Computed values

mBJ run on Ba2YInSe5 (Cmc21), on the r2SCAN+rVV10 structure finished: calculated energy band gap = 1.9 eV; vs measured: band gap 2.31 eV (powder, diffuse reflectance)
B3LYP run on marcasite-type RuSb2 (Pnnm), on the r2SCAN structure finished: calculated energy band gap = 0.9 eV; vs measured: band gap 0.3 eV (powder, 300 K, thermal activation of conductivity)